Computed values

- Rb2FeO4 (Cmcm), spins ferromagnetic: PBEsol lattice parameter along the a axis 6.193 Å, b-axis length 10.46 Å, c-axis lattice parameter 8.442 Å, calculated density 3.532 g/cm^3, average nearest-neighbor distance ⟨d_NN⟩ 1.995 Å
- In2Al3PAs4 (Imm2), +1% isotropic strain within the (001) plane: PBEsol lattice parameter along the a axis 4.136 Å, b-axis length 4.147 Å, c-axis lattice parameter 28.63 Å, calculated density 4.337 g/cm^3, average nearest-neighbor distance ⟨d_NN⟩ 2.484 Å, shortest Al–X distance (X in the first shell) 2.415 Å
- Hf5Bi4 (I4/m), +0.8% isotropic strain within the (001) plane: r2SCAN lattice parameter along the a axis 11.15 Å, c-axis lattice parameter 3.826 Å, calculated density 12.06 g/cm^3, average nearest-neighbor distance ⟨d_NN⟩ 3.005 Å, shortest Hf–X distance (X in the first shell) 2.988 Å, longest Hf–neighbour distance in the first coordination sphere 3.826 Å
- C12H8N2Te4 (P-1): r²SCAN+D3(BJ) lattice parameter along the a axis 3.458 Å, b-axis length 9.225 Å, c-axis lattice parameter 10.73 Å, calculated density 3.421 g/cm^3, average nearest-neighbor distance ⟨d_NN⟩ 1.345 Å, shortest Te–X distance (X in the first shell) 1.709 Å
- RbKCo4Te4 (C2/m), FM: PBEsol lattice parameter along the a axis 15.00 Å, b-axis length 3.997 Å, c-axis lattice parameter 7.997 Å, calculated density 6.254 g/cm^3, average nearest-neighbor distance ⟨d_NN⟩ 2.683 Å, angle β between the conventional lattice vectors a and c 105.4 °
- HfPd7 (Fm-3m): r2SCAN lattice parameter along the a axis 7.898 Å, calculated density 12.45 g/cm^3, average nearest-neighbor distance ⟨d_NN⟩ 2.792 Å, shortest Hf–X distance (X in the first shell) 2.792 Å, longest Hf–neighbour distance in the first coordination sphere 2.792 Å
- Cd5Zn2S6Se (R3m), -1% [0001] uniaxial strain: r2SCAN lattice parameter along the a axis 4.093 Å, c-axis lattice parameter 69.75 Å, calculated density 4.747 g/cm^3, average nearest-neighbor distance ⟨d_NN⟩ 2.458 Å, shortest Zn–X distance (X in the first shell) 2.316 Å, longest Zn–neighbour distance in the first coordination sphere 2.484 Å
- AgTaO3 (C2/m), under 1.5 GPa: r2SCAN lattice parameter along the a axis 10.28 Å, b-axis length 3.792 Å, c-axis lattice parameter 6.863 Å, calculated density 8.535 g/cm^3, average nearest-neighbor distance ⟨d_NN⟩ 1.979 Å, shortest Ta–X distance (X in the first shell) 1.830 Å [experimental value: AgTaO3 (perovskite type) at ambient pressure: density = 9.244 g/cm³ (X-ray cell volume)]
- Fe3Sn (P63/mmc), -0.5% uniaxial strain along [1-100]: PBEsol lattice parameter along the a axis 5.334 Å, c-axis lattice parameter 4.258 Å, calculated density 9.030 g/cm^3, average nearest-neighbor distance ⟨d_NN⟩ 2.495 Å, shortest Sn–X distance (X in the first shell) 2.670 Å, longest Sn–neighbour distance in the first coordination sphere 2.710 Å [experimental value: unstrained Fe3Sn (Ni3Sn type, P63/mmc): a = 5.46 Å (high-temperature phase)]
- post-perovskite MgGeO3 (Cmcm), -2% isotropic strain within the (100) plane: r2SCAN lattice parameter along the a axis 2.825 Å, b-axis length 9.149 Å, c-axis lattice parameter 6.793 Å, calculated density 5.483 g/cm^3, average nearest-neighbor distance ⟨d_NN⟩ 1.912 Å, shortest Ge–X distance (X in the first shell) 1.863 Å [experimental value: unstrained MgGeO3 (ilmenite, R-3): density = 4.97 g/cm³]
- Hf4FeCuP2 (Pm), +1% [001] uniaxial strain: r2SCAN lattice parameter along the a axis 5.164 Å, b-axis length 3.554 Å, c-axis lattice parameter 7.514 Å, calculated density 11.41 g/cm^3, average nearest-neighbor distance ⟨d_NN⟩ 2.469 Å, shortest Hf–X distance (X in the first shell) 2.572 Å
- Ti3Ga4 (Immm), -1% [100] uniaxial strain: r2SCAN lattice parameter along the a axis 3.040 Å, b-axis length 4.090 Å, c-axis lattice parameter 17.64 Å, calculated density 6.399 g/cm^3, average nearest-neighbor distance ⟨d_NN⟩ 2.560 Å, shortest Ga–X distance (X in the first shell) 2.410 Å
- C2HI5 (Pnma), under 1.5 GPa: r²SCAN+D3(BJ) lattice parameter along the a axis 11.14 Å, b-axis length 11.95 Å, c-axis lattice parameter 6.873 Å, calculated density 4.787 g/cm^3, average nearest-neighbor distance ⟨d_NN⟩ 1.814 Å, average distance from the I site to the atoms in its nearest-neighbour shell 2.166 Å
- LiGa6Al (P4/mmm), at 10 GPa: r2SCAN (remark: doubtful: the k-mesh, or the interpolation on it, may be too coarse) lattice parameter along the a axis 3.862 Å, c-axis lattice parameter 7.871 Å
- C27H22N2O (P-1), under 3 GPa: rVV10 lattice parameter along the a axis 6.841 Å, b-axis length 10.03 Å, c-axis lattice parameter 12.42 Å, calculated density 1.599 g/cm^3, average nearest-neighbor distance ⟨d_NN⟩ 1.148 Å, shortest C–X distance (X in the first shell) 1.080 Å [experimental value: C27H22N2O (P-1): a = 7.498, b = 10.505, c = 12.782 Å (single crystal, 110 K, single-crystal X-ray diffraction, on the paper's own axes)]
- ordered NiSe1.5S0.5 (C2/m), +0.75% isotropic strain within the (010) plane: r²SCAN+D3(BJ) lattice parameter along the a axis 11.59 Å, b-axis length 3.481 Å, c-axis lattice parameter 11.52 Å, calculated density 6.160 g/cm^3, average nearest-neighbor distance ⟨d_NN⟩ 2.333 Å, shortest Ni–X distance (X in the first shell) 2.250 Å
- Cd2SnGeP3As (P1): r2SCAN lattice parameter along the a axis 5.882 Å, b-axis length 5.915 Å, c-axis lattice parameter 7.021 Å, calculated density 4.918 g/cm^3, average nearest-neighbor distance ⟨d_NN⟩ 2.432 Å
- Nb3Si2 (P4/mbm): r2SCAN lattice parameter along the a axis 6.726 Å, c-axis lattice parameter 3.503 Å, calculated density 7.018 g/cm^3, average nearest-neighbor distance ⟨d_NN⟩ 2.534 Å, shortest Si–X distance (X in the first shell) 2.420 Å, longest Si–neighbour distance in the first coordination sphere 2.685 Å
- MgY2Ni4Si3 (P-4m2): r2SCAN lattice parameter along the a axis 3.989 Å, c-axis lattice parameter 9.650 Å, calculated density 5.635 g/cm^3, average nearest-neighbor distance ⟨d_NN⟩ 2.459 Å, shortest Mg–X distance (X in the first shell) 2.423 Å, longest Mg–neighbour distance in the first coordination sphere 2.423 Å
- BaSrLaTaO6 (Cm): HSE06 lattice parameter along the a axis 10.34 Å, b-axis length 6.035 Å, c-axis lattice parameter 6.076 Å, calculated density 6.822 g/cm^3, average nearest-neighbor distance ⟨d_NN⟩ 2.154 Å, angle β between the conventional lattice vectors a and c 124.7 °
- NbV2Se4Te2 (P3m1), FM: rev-vdW-DF2 lattice parameter along the a axis 3.401 Å, c-axis lattice parameter 20.47 Å, calculated density 6.201 g/cm^3, average nearest-neighbor distance ⟨d_NN⟩ 2.609 Å
- Pb4SrTe5 (R-3m): r2SCAN lattice parameter along the a axis 4.650 Å, c-axis lattice parameter 57.01 Å, calculated density 7.254 g/cm^3, average nearest-neighbor distance ⟨d_NN⟩ 3.283 Å, shortest Sr–X distance (X in the first shell) 3.335 Å, longest Sr–neighbour distance in the first coordination sphere 3.335 Å
- C14H6Br2O2 (P-1), under 6 GPa: rVV10 lattice parameter along the a axis 6.451 Å, b-axis length 7.694 Å, c-axis lattice parameter 10.72 Å, calculated density 2.670 g/cm^3, average nearest-neighbor distance ⟨d_NN⟩ 1.254 Å, shortest C–X distance (X in the first shell) 1.082 Å
- MnCoNi14 (Amm2): r2SCAN lattice parameter along the a axis 8.096 Å, b-axis length 4.944 Å, c-axis lattice parameter 8.569 Å, calculated density 9.059 g/cm^3, average nearest-neighbor distance ⟨d_NN⟩ 2.457 Å, shortest Co–X distance (X in the first shell) 2.440 Å